DFT results

1. Co5Ni3 (Cmmm): PBEsol+SOC net magnetic moment μ 1.27 μB/atom
2. ScFeC2 (Amm2), +1.6% biaxial strain in the (001) plane: HSE06 net magnetic moment μ 0.46 μB/atom
3. RuCoAl2 (P4/mmm), on the lattice of FeCoAl2: r²SCAN net magnetic moment μ 0.00 μB/atom
4. TaWCo6 (Pmm2), +2% biaxial strain in the (001) plane: r²SCAN net magnetic moment μ 0.49 μB/atom
5. Mn3Co4Pb (P4/mmm), on the lattice of Mn3Co4Ge: PBEsol net magnetic moment μ 1.62 μB/atom
6. WVSTe3 (P3m1): rev-vdW-DF2 net magnetic moment μ 0.13 μB/atom
7. Mn2CoInN (P4/mmm), +2% biaxial strain in the (001) plane, other dimensions held: r²SCAN net magnetic moment μ 1.45 μB/atom
8. UPdZn (P-62m): PBEsol (remark: not the ground state) net magnetic moment μ 0.72 μB/atom
9. Ir2CoPt (P4mm), spins up-down-up-down: LDA net magnetic moment μ 0.00 μB/atom
10. Mn2Co3NiAu2N (Fmm2): vdW-DF-cx net magnetic moment μ 1.15 μB/atom
11. CoZr4N5 (I4/m), spins alternating (110) planes: PBEsol net magnetic moment μ 0.00 μB/atom
12. CuC4N6 (P4_2/mnm), on the lattice of MnC4N6: LDA net magnetic moment μ 0.09 μB/atom
13. copper(II) metasilicate (Pmma), -1.6% biaxial strain in the (001) plane: PBEsol+D3(BJ) (remark: not the ground state) net magnetic moment μ 0.20 μB/atom
14. TlNiF3 (Pm-3m), on the lattice of TlPdF3: r2SCAN+rVV10 net magnetic moment μ 0.40 μB/atom [expt.: unstrained TlNiF3 (6H, P63/mmc): saturation moment per atom 0.084 μB (77 K)]
15. FeCo3Pd (P1), Cm order: HSE06 net magnetic moment μ 1.88 μB/atom
16. Fe5PdNi6 (Cmmm), -3% uniaxial strain along [100]: PBEsol net magnetic moment μ 1.44 μB/atom
17. MgNi2O3 (Immm): vdW-DF-cx (remark: not the ground state) net magnetic moment μ 0.61 μB/atom
18. Sr2Rh2Ru (Immm): r²SCAN net magnetic moment μ 0.34 μB/atom
19. ordered MnSi0.5Ge0.5 (P2_1), +1.6% biaxial strain in the (001) plane, other dimensions held: PBEsol net magnetic moment μ 0.50 μB/atom [expt.: unstrained MnSi0.5Ge0.5 (alloy, B20 cubic chiral, P213): saturation moment per atom 0.5 μB (high-field magnetization)]
20. TiAuAg (I4mm), on the lattice of ScAuAg: TM net magnetic moment μ 0.19 μB/atom
21. Nd2MnReSn2 (P-4m2), at 4.5 GPa: r²SCAN (remark: doubtful: the cell isn't fully relaxed) net magnetic moment μ 1.71 μB/atom
22. UFe4Si4 (I4/m), +2.4% biaxial strain in the (001) plane: HISS (remark: not the ground state) net magnetic moment μ 0.65 μB/atom
23. Mn2Zr2CGe2 (I4/mmm): HSE06 net magnetic moment μ 0.94 μB/atom
24. Mo3Co2Cu3 (R32), on the lattice of Mo3Rh2Cu3: LDA net magnetic moment μ 0.04 μB/atom
25. CrRu (Pm-3m): PBEsol net magnetic moment μ 0.89 μB/atom
26. Sc6CoNi (Cmmm): PBEsol (remark: doubtful) net magnetic moment μ 0.06 μB/atom
27. lead ferrotantalate (Pmm2), +2% uniaxial strain along [001]: r²SCAN (remark: not the ground state) net magnetic moment μ 0.50 μB/atom
28. FePb (P6/mmm), spins 120° order: AM05 net magnetic moment μ 0.00 μB/atom
29. Ag2MnSiS4 (I-42m), spins 120° spiral: HSE06 net magnetic moment μ 0.02 μB/atom
30. TiV2CrN4 (Imma), Imma order with 62% unlike pairs: r²SCAN (remark: doubtful: the run may have ended in a false, metastable or unconverged electronic or spin state) net magnetic moment μ 0.61 μB/atom
31. UCo2Ge2 (I4/mmm): HSE06 net magnetic moment μ 0.82 μB/atom
32. WRuCo4 (F-43m): HSE06 net magnetic moment μ 1.32 μB/atom